With PBE, we obtain for TiZrHf2N4 (P2/m, no. 10) (biaxial ε_∥ = -1%, (001) plane) a V/N of 11.2 A^3/atom.
Calculations on ordered RuGe0.5Si0.5 (P21, no. 4) with PET-OMat-S (machine-learned potential) yield a V/N of 14.0 A^3/atom.
Calculations on AgMg2Li (Fm-3m, no. 225) with PBE+D3(BJ) yield a V/N of 17.5 A^3/atom.
Calculations on B3 aluminium phosphide with PBE yield a V/N of 20.9 A^3/atom.
Calculations on Ta3AlC2 (P63/mmc) with PBE yield a V/N of 13.3 A^3/atom. As measured, it has a volume of 13.18 Å³/atom (293 K, diffraction).
Calculations on PdPtFeMn (Pmmm, no. 47) (at 2.5 GPa) with SevenNet-0 (machine-learned potential) yield a V/N of 13.4 A^3/atom.
With PBEsol, we obtain for RbCsClI (P4mm, no. 99) a V/N of 46.8 A^3/atom.
Calculations on ordered W0.5Mo0.5 (Cmmm, no. 65) with r2SCAN yield a V/N of 15.7 A^3/atom.
Calculations on cubic strontium titanium oxide (uniaxial strain ε = +2.4% along [111]) with LDA yield a V/N of 11.7 A^3/atom. In experiments on unstrained SrTiO3 (Pm-3m), the volume is 11.85 Å³/atom (diffraction).
With r2SCAN, we obtain for TiSi2O6 (C2, no. 5) (uniaxial strain ε = -2% along [010]) a V/N of 14.1 A^3/atom.
With GFN1-xTB (tight binding), we obtain for SnSiGe2 (P3m1) a V/N of 25.6 A^3/atom.
Calculations on Sn2CuAg5 (Pm, no. 6) (uniaxial strain ε = +1% along [001]) with PBEsol yield a V/N of 17.5 A^3/atom.